Calculated properties

formula & space group & case & method & result & lab value \\
\hline
Rh$_5$Be$_4$Ge & C2/m, no. 12 & - & DFT-r2SCAN & theoretical density 9.21 g cm⁻³; energy of cohesion 5.30 eV per atom; N(E$_F$) 0.247 per eV per atom & - \\
KTi2F6 & P4/nmm & - & r²SCAN+U & maximum magnetic moment on an individual atom 1.32 Bohr magnetons; net magnetization 0.26 T; energetic preference for ferromagnetism over the lowest-lying alternative ordering 5 meV per magnetic atom & - \\
cesium manganese fluoride & R-3m, no. 166 & - & DFT-r2SCAN & theoretical density 4.69 g cm⁻³; energy above the lowest-energy combination of other phases 10 meV per atom; energy of cohesion 4.28 eV per atom & - \\
Li4Ca3V2N6 & C2/m & - & r²SCAN+rVV10 & formation energy per atom -1.17 eV per atom & - \\
CsNa$_2$Cu$_2$Cl$_7$ & P2/c, no. 13 & - & r²SCAN+rVV10 & magnetic moment per atom 0.00 μB/atom & - \\
titanium diarsenide & Pnma, no. 62 & - & derived from the RPA on formation and cohesion (on PBEsol's orbitals) & energy of formation of the compound per atom of arsenic at the RPA level -1.02 eV & - \\
PbPtS & P2$_1$3, no. 198 & - & HSE06+D3 & volume 19.3 Å3/atom & - \\
Mn2Ge3O8 & R-3m & - & DFT-HSE06 & magnetic moment per atom 0.00 μB/atom & - \\
LiNiTaO$_4$ & Imma, no. 74 & - & r²SCAN+U & volume 11.1 Å3/atom & - \\
CeIrGe & Pnma & - & DFT-r2SCAN & theoretical density 11.44 g cm⁻³; energy above the lowest-energy combination of other phases 29 meV per atom; energy of cohesion 5.90 eV per atom; N(E$_F$) 0.64 per eV per atom & - \\
Mg$_4$VO$_5$ & I4/mmm, no. 139 & - & DFT-r2SCAN & maximum magnetic moment on an individual atom 2.12 Bohr magnetons; net magnetization 0.00 T; energetic preference for ferromagnetism over the lowest-lying alternative ordering -262 meV per magnetic atom & - \\
NiPt$_6$Be & Fm-3m, no. 225 & - & DFT-r2SCAN & volume 14.1 Å3/atom & - \\
half-Heusler MnPdSb & F-43m, no. 216 & - & DFT-PBE & formation energy per atom -0.23 eV per atom & - \\
Fe$_2$NiIrPt & P4mm, no. 99 & - & DFT-r2SCAN & theoretical density 14.12 g cm⁻³; energy above the lowest-energy combination of other phases 92 meV per atom; energy of cohesion 5.51 eV per atom; N(E$_F$) 0.60 per eV per atom & - \\
Dy2CBr2 & P-3m1 & - & DFT-PBE & theoretical density 6.23 g cm⁻³ & - \\
LiPbOBr & Pnma & - & DFT-HSE06 & theoretical smallest direct band-gap energy E$_g$,dir 3.36 eV & - \\
Nb$_4$Co$_7$Ga$_2$Ge$_2$ & Fmm2, no. 42 & - & DFT-r2SCAN & formation energy per atom -0.30 eV per atom & - \\
Ti$_6$GaSn & P-6m2, no. 187 & - & DFT-PBE & bulk modulus K 117 GPa & - \\
Sc$_3$Ti$_3$Al$_2$Ge$_2$ & P4mm, no. 99 & - & DFT-PBE & theoretical density 4.34 g cm⁻³; energy above the lowest-energy combination of other phases 37 meV per atom; energy of cohesion 4.83 eV per atom; N(E$_F$) 0.84 per eV per atom & - \\
ScTiC2 & P63/mmc & no spin & DFT-r2SCAN & theoretical density 4.27 g cm⁻³; energy of cohesion 6.72 eV per atom; N(E$_F$) 0.32 per eV per atom & - \\
Hg$_2$SiTe$_4$ & I-4, no. 82 & - & DFT-HSE06 & theoretical smallest direct band-gap energy E$_g$,dir 1.27 eV & - \\
MgZr5V4F30 & P-1 & - & r²SCAN+U & volume 16.4 Å3/atom & - \\
Na3AgIn4S8 & R-3m & - & DFT-PBE & theoretical density 4.40 g cm⁻³; energy of cohesion 3.21 eV per atom; N(E$_F$) 0.02 per eV per atom & - \\
zirconium nitride iodide & Cmcm, no. 63 & - & r²SCAN+D3 & magnetic moment per atom 0.00 μB/atom & - \\
molysite (FeCl3) & R-3 & - & DFT-r2SCAN & magnetic polarization (J = μ_0M) from r2SCAN 0.00 T & - \\
La$_{12}$Ni$_3$Zn$_4$ & R3, no. 146 & - & r²SCAN+rVV10 & theoretical band gap 0.00 eV & - \\
lithium orthovanadate & P6$_3$mc, no. 186 & - & DFT-r2SCAN & volume 10.4 Å3/atom & Li3VO4 (Pmn21): volume 10.65 Å³/atom (diffraction) \\
potassium iodide & P6$_3$/mmc, no. 194 & - & DFT-HSE06 & theoretical band gap 4.78 eV & KI (rocksalt, Fm-3m): band gap 6.0 eV \\
Sc$_2$RhPt & Fm-3m, no. 225 & - & DFT-PBE & magnetic moment per atom 0.00 μB/atom & - \\
FeF3 & R32 & - & r²SCAN+U & magnetic moment per atom 0.00 μB/atom & - \\
FeCrF$_6$ & R-3, no. 148 & - & DFT-HSE06 & Heyd–Scuseria–Ernzerhof (HSE06) energy gap E$_g$ 3.84 eV & - \\
cubic perovskite RbUO$_3$ & - & - & r²SCAN+U & formation energy per atom -3.16 eV per atom & formation enthalpy -1521 kJ/mol (298.15 K, solution calorimetry) \\